First-principles data

According to GGA-PBE, AlCu (space group P-6m2, no. 187) (ε_[1-100] = +2%, uniaxial) has a lowest zone-center optical phonon frequency (negative if imaginary) of 168.1 cm^-1.
At the PET-OMat-S (machine-learned potential) level, AgIn (space group P4/mmm) (+0.5% biaxial strain in the (100) plane) shows a lowest zone-center optical phonon frequency (negative if imaginary) of 72.36 cm^-1.
At the r²SCAN level, a sheet of WMoS4 (+4% biaxial strain in its plane) shows a lowest zone-center optical phonon frequency (negative if imaginary) of 135.4 cm^-1.
At the DFT-LDA level, an ultrathin sheet of thallium thiogallate (both in-plane lattice constants changed by +1%) shows a lowest zone-center optical phonon frequency (negative if imaginary) of 46.09 cm^-1.
According to GGA-PBEsol, TiNiSi4 (space group R-3m) has a lowest zone-center optical phonon frequency (negative if imaginary) of 157.1 cm^-1.
According to PET-OMat-S (machine-learned potential), ClPSr (space group I4mm, no. 107) has a lowest zone-center optical phonon frequency (negative if imaginary) of -92.73 cm^-1.
At the GGA-PBEsol level, Cl12Cs4GeTi (space group R-3m, no. 166) shows a lowest zone-center optical phonon frequency (negative if imaginary) of 27.17 cm^-1, a mean high-frequency relative permittivity of 3.150 and an isotropically averaged refractive index n(λ → ∞) of 1.775.
At the SevenNet-l3i5 (machine-learned potential) level, Pb2HfTiO6 (space group R3m) shows a lowest zone-center optical phonon frequency (negative if imaginary) of -51.73 cm^-1.
According to r2SCAN+rVV10, BiSSbTe2 (space group R3m, no. 160) has a lowest zone-center optical phonon frequency (negative if imaginary) of 38.51 cm^-1.
According to GGA-PBE, CdSe3TeZn3 (space group Pmm2, no. 25) has a lowest zone-center optical phonon frequency (negative if imaginary) of 42.32 cm^-1.
At the MACE-MPA-0 (machine-learned potential) level, AuZnGa (space group F-43m) shows a lowest zone-center optical phonon frequency (negative if imaginary) of 129.8 cm^-1.
At the MACE-MPA-0 (machine-learned potential) level, LaNiO4Sc (space group I4mm, no. 107) shows a lowest zone-center optical phonon frequency (negative if imaginary) of -176.6 cm^-1.
At the GGA-PBEsol level, BaSrTi2O6 (space group R3m) shows a lowest zone-center optical phonon frequency (negative if imaginary) of 84.04 cm^-1, a mean high-frequency relative permittivity of 6.199, an isotropically averaged refractive index n(λ → ∞) of 2.490 and an optical anisotropy Δn (ne − no) of -0.048. Experimentally, Ba0.5Sr0.5TiO3 (alloy, Pm-3m) has an electronic permittivity of 5.37 (298 K, square of refractive index, film deposited at 0% OMR, refractive index squared) and a refractive index of 1.97 (film, at 800 nm).
According to MACE-MPA-0 (machine-learned potential), AlGaSe3 (space group Cm, no. 8) has a lowest zone-center optical phonon frequency (negative if imaginary) of 54.62 cm^-1.
According to GGA-PBEsol, CdAs2 (space group I4122) (+3% biaxial strain in the (001) plane) has a lowest zone-center optical phonon frequency (negative if imaginary) of 47.99 cm^-1.
According to GGA-PBE, Nb3Cr2N5 (space group C2/m) has a lowest zone-center optical phonon frequency (negative if imaginary) of -75.55 cm^-1.
According to GGA-PBEsol, w-boron nitride (space group P63mc, no. 186) has a lowest zone-center optical phonon frequency (negative if imaginary) of 468.0 cm^-1, a mean high-frequency relative permittivity of 4.644, an isotropically averaged refractive index n(λ → ∞) of 2.155 and an optical anisotropy Δn (ne − no) of 0.037. Experimentally, BN (4-coordinated) has a refractive index of 2.117 (at 589 nm). Experimentally, BN (cubic) has an electronic permittivity of 4.5 (polycrystal, 298 K, hot-pressed compact of crystallites, infrared reflectivity oscillator analysis). Experimentally, BN (hexagonal layered (hBN), P63/mmc) has a size of the birefringence of 0.9 (single crystal, at 250 nm, optically negative, imaging spectroscopic ellipsometry).
At the PET-OMat-S (machine-learned potential) level, AuCuIn8 (space group C222, no. 21) shows a lowest zone-center optical phonon frequency (negative if imaginary) of 31.49 cm^-1.
At the GGA-PBE level, sodium ferrate(VI) (space group Cmcm, no. 63) (-2.4% (001) biaxial strain) shows a lowest zone-center optical phonon frequency (negative if imaginary) of -44.16 cm^-1.
At the r²SCAN level, ThTc2Si2 (space group I4/mmm) (+1.6% biaxial strain in the (001) plane, other dimensions held) shows a lowest zone-center optical phonon frequency (negative if imaginary) of 60.59 cm^-1.
At the GGA-PBEsol level, NbW (space group Cmmm, no. 65) shows a lowest zone-center optical phonon frequency (negative if imaginary) of 169.2 cm^-1.
According to PET-OMat-S (machine-learned potential), MnFe2CoPt2 (space group P2/m) has a lowest zone-center optical phonon frequency (negative if imaginary) of 42.25 cm^-1.
According to MACE-MPA-0 (machine-learned potential), ClMn2Sb (space group P-6m2, no. 187) has a lowest zone-center optical phonon frequency (negative if imaginary) of -57.43 cm^-1.
At the PBE+D3(BJ) level, 1T-hafnium(IV) sulfide (space group P-3m1, no. 164) (-1.5% (0001) biaxial strain) shows a lowest zone-center optical phonon frequency (negative if imaginary) of 158.5 cm^-1.